DFT results

Q: What does r²SCAN give for Sr(HF2)2 in Fddd?
A: The volume per atom is 12 Å3/atom.

Task: estimate the r²SCAN result for Mo3Ta2 in P4/mmm, #123.
Answer: volume per atom 16 Å3/atom

Task: estimate the r2SCAN+rVV10 result for C6H8Cl2N2Pt in P2/c.
Answer: volume per atom 11 Å3/atom
As measured, C6H8Cl2N2Pt (P2/c) has a volume of 11.66 Å³/atom (296 K, diffraction).

Q: What does r²SCAN give for B6Sb in R-3m, #166?
A: The volume per atom is 10 Å3/atom.